Calculated properties

hybrid DFT (HSE06) predicts that ordered LiTa$_{0.5}$Nb$_{0.5}$FeSn (space group Pmn2$_1$) ((2,2) superlattice) has a computed bandgap of 1.33 eV. As measured, SnSeS (alloy, P-3m1) has a band gap of 1.59 eV (nanostructure, diffuse reflectance). hybrid DFT (HSE06) predicts that SnSeS (space group Pc) ((2,2) superlattice) has a computed bandgap of 2.66 eV. HSE12 gives CaLaTeSe (space group P4/mmm) ((1,1) superlattice) a computed bandgap of 0.00 eV. hybrid DFT (HSE06) gives ordered CuIn$_{0.5}$Ga$_{0.5}$O$_2$ (space group R$\bar{3}$m) ((2,2) superlattice) a computed bandgap of 1.86 eV.